1. tetragonal VMoNi8 [P4/m, #83]: PET-OMat-S (machine-learned potential) atomic volume 11 Å³/atom
2. tetragonal CrPt9Ag2 [P4/mmm, #123], FM: r²SCAN (remark: doubtful) atomic volume 15 Å³/atom
3. cubic Al3GeN [Pm-3m, #221], P = 12 GPa: GGA-PBEsol atomic volume 13 Å³/atom
4. hexagonal zinc telluride [P6_3mc, #186], under uniaxial strain of -2% in the [11-20] direction: HSE atomic volume 29 Å³/atom [experimental value: unstrained ZnTe (P63mc): volume = 27.59 Å³/atom (diffraction)]
5. rhombohedral Sc4AuCu2Zn [R-3m, #166]: HSE atomic volume 18 Å³/atom
6. monoclinic AgSnBi2Te4 [P2/m, #10], P = 4 GPa: GGA-PBEsol atomic volume 28 Å³/atom
7. rhombohedral strontium hexafluoroplumbate(IV) [R-3, #148]: PET-MAD-S 1.6 (machine-learned potential) atomic volume 14 Å³/atom [experimental value: SrPbF6 (P42/mmc): volume = 15.20 Å³/atom (diffraction)]
8. titanium(IV) oxide(B) [C2/m, #12]: rigid-ion Morse (force field) (remark: doubtful: it relaxed to a cell whose proportions differ from the given one's by over 8%) atomic volume 12 Å³/atom [experimental value: TiO2 (P42/mnm): volume = 10.41 Å³/atom (diffraction)]
9. tetragonal Ti4CoCu8Al3 [P4/mmm, #123], (001) in-plane biaxial strain of -1.6%: r²SCAN (remark: doubtful) atomic volume 13 Å³/atom
10. W3CrO12 [Cm], at 20 GPa: GGA-PBEsol atomic volume 12 Å³/atom
11. dimorphite (tetraarsenic trisulfide), P = 0.5 GPa: CHGNet 0.3.0+D3(BJ) (machine-learned potential) (remark: doubtful: it relaxed to a cell whose proportions differ from the given one's by over 8%) atomic volume 21 Å³/atom [experimental value: As4S3 (Pnma) at ambient pressure: volume = 26.28 Å³/atom (diffraction)]
12. tetragonal VNi3Se4 [P-42m, #111], (001) in-plane biaxial strain of +1%: r²SCAN atomic volume 19 Å³/atom
13. orthorhombic CsMg3ZnPAs2 [Pmm2, #25], (010) in-plane biaxial strain of -1.5%: GGA-PBEsol atomic volume 24 Å³/atom
14. rhombohedral ZnH12TeO9 [R3, #146]: HSE atomic volume 9 Å³/atom
15. hexagonal LaCuPb [P6_3mc, #186], (10-10) in-plane biaxial strain of -1.5%: GGA-PBEsol atomic volume 24 Å³/atom
16. tetragonal Ca2Ag8BiSb [P-4m2, #115]: r²SCAN atomic volume 21 Å³/atom